| crystal | space group | case | functional | remark | result | experimental value |
|---|---|---|---|---|---|---|
| cubic Pb₃WS₆ | Fm3̄m | - | PW91 | - | calculated band gap 0.00 eV | - |
| monoclinic Na₆GeWO₈ | P2 | - | DFT (PBEsol) | - | volume 11.8 Å³/atom | - |
| rhombohedral CoNi₃Si₄ | R3 | +3% biaxial strain in the (0001) plane | DFT (PBE) | - | density of states within about 0.2 eV of the Fermi level 0.342 states/eV per atom; energy relative to the unstrained cell 17.51 meV/atom; mean in-plane stress, positive in tension 7.788 GPa | - |
| Ti | Im-3m | - | DFT (PBE) | - | volume 17.2 Å³/atom | volume = 17.68 Å³/atom (298 K, diffraction) |
| LaBiAl2O6 | P42/mcm | -2% biaxial strain in the (001) plane | DFT (r2SCAN) | - | volume 10.6 Å³/atom | - |
| orthorhombic AlB₃N₃Sb | Pmm2 | - | PBE+D3(BJ) | - | volume 18.1 Å³/atom | - |
| orthorhombic PbHfO₃ (lead hafnium oxide) | Amm2 | - | DFT (PBEsol) | - | volume 14.2 Å³/atom | PbHfO3 (Pbam): volume = 13.97 Å³/atom (diffraction) |
| monoclinic GaInAlN₃ | C2/m | - | PET-OMat-S+D3(BJ) (machine-learned potential) | without LO-TO splitting | highest zone-center phonon 662 cm-1 | - |
| trigonal ordered InP₀.₅Sb₀.₅ | P3m1 | - | PET-MAD-S 1.6 (machine-learned potential) | - | lowest optical phonon at the zone centre (negative if imaginary) 42.15 cm⁻¹ | - |
| Ge3Si | P-6m2 | +2% uniaxial strain along [0001] | GFN1-xTB (tight binding) | - | volume 24.0 Å³/atom | - |
| tetragonal InBi (indium monobismuthide) | P4/nmm | +2.4% uniaxial strain along [001], other dimensions held | DFT (PBE) | doubtful | mean Fermi velocity 6.435 10⁵ m/s | - |
| zincblende cadmium(II) telluride | - | -2.4% biaxial strain in the (001) plane | B3LYP | - | calculated smallest direct gap 1.525 eV | unstrained CdTe (F-43m): band gap = 1.44 eV (298 K) |
| alpha-trisilicon tetranitride | - | -1.2% biaxial strain in the (0001) plane | SevenNet-0+D3(BJ) (machine-learned potential) | - | energy relative to the unstrained cell 4.309 meV/atom; mean in-plane stress, positive in tension -5.568 GPa | - |
| monoclinic InGaCl₂Br₂ | C2/m | -2% biaxial strain in the (100) plane | rev-vdW-DF2 | - | volume 26.5 Å³/atom | - |
| rhombohedral Ti₄CN₃ | R3̄m | -3% biaxial strain in the (0001) plane | DFT (PBEsol) | - | volume 9.1 Å³/atom | - |
| monoclinic CuCrO₂F₂ | P2₁/m | - | DFT (r2SCAN) | - | magnetic moment 0.43 μB/atom | - |
| rock-salt ZrN | Fm-3m | at 2.5 GPa | SevenNet-l3i5 (machine-learned potential) | - | volume 12.2 Å³/atom | ZrN (Fm-3m) at ambient pressure: volume = 11.99 Å³/atom (diffraction) |
| tetragonal CoAl₃ | P4/mmm | -1.2% uniaxial strain along [100] | DFT (PBE) | - | lattice constant c 7.508 Å; density 4.116 g/cm³; mean distance to the nearest neighbour 2.535 Å; shortest distance from Co to its first shell of neighbours 2.472 Å; longest distance from Co to its first shell of neighbours 2.762 Å; mean transverse strain 0.333 % | - |
| In2Ga3As5 | R3m | on the lattice of In2Ga3P5 | r²SCAN0 | - | calculated smallest direct gap 2.076 eV | Ga0.6In0.4As (alloy, F-43m): band gap = 0.9 eV (polycrystal, direct, n-type, extrapolated to 0 K, optical absorption) |
| tetragonal ordered Zr₀.₅Ti₀.₅O₂ | P4̄m2 | at 2 GPa | PBE0 | - | calculated band gap 4.59 eV | Zr0.5Ti0.5O2 (alloy, Pbcn) at ambient pressure: band gap = 3.65 eV (diffuse reflectance at room temperature) |
| D019 Ti₃Sn | - | - | DFT (LDA) | - | volume 16.9 Å³/atom | - |
| hexagonal BaAgAs | P6₃/mmc | -1.5% biaxial strain in the (10-10) plane | mBJ | - | calculated smallest direct gap 0.648 eV | - |
| tetragonal ordered AlAs₀.₅Sb₀.₅ | P4̄m2 | - | DFT (LDA) | doubtful | static dielectric constant 13.1 | - |
| cubic Ru₃Rh | Pm3̄m | - | DFT (PBEsol) | - | lowest optical phonon at the zone centre (negative if imaginary) 128.8 cm⁻¹ | - |